DFT results

According to r2SCAN, the nickel gallium silicide Ni2GaSi3 (space group Pn-3m) has a volume of 13.3 Å³/atom.
At the r2SCAN level, W3Cs2O8F4 (space group C2) shows a volume of 18.0 Å³/atom.
At the PBEsol level, half-Heusler CoTiSb shows a volume of 16.4 Å³/atom.
According to r2SCAN+rVV10, Cu2ZnSiTe4 (space group I-4) has a volume of 26.2 Å³/atom.
According to r2SCAN, CoRhGe2 (space group C2/m) has a volume of 14.3 Å³/atom.
At the HSE06 level, Al16Ga7In8CuO48 (space group P2) shows a volume of 11.6 Å³/atom.
At the r2SCAN level, the rubidium scandium oxide RbScO2 (space group I-42d) shows a volume of 19.0 Å³/atom. In the lab, RbScO2 (P63/mmc) shows a volume of 14.63 Å³/atom (diffraction).
At the r2SCAN+rVV10 level, Zn3BeO4 (space group P-43m) (no spin) shows a volume of 10.2 Å³/atom.
According to r2SCAN, the lead gallium fluoride PbGaF7 (space group P3_121) has a volume of 15.4 Å³/atom.
At the r2SCAN level, HfCo4B4 (space group I41/acd) shows a volume of 9.2 Å³/atom.
According to r2SCAN+rVV10, Sc3K3Te2Se4 (space group P-3m1) has a volume of 27.7 Å³/atom.
At the HSE06+D3 level, ordered MgSe0.2S0.8 (space group R-3m) shows a volume of 17.2 Å³/atom.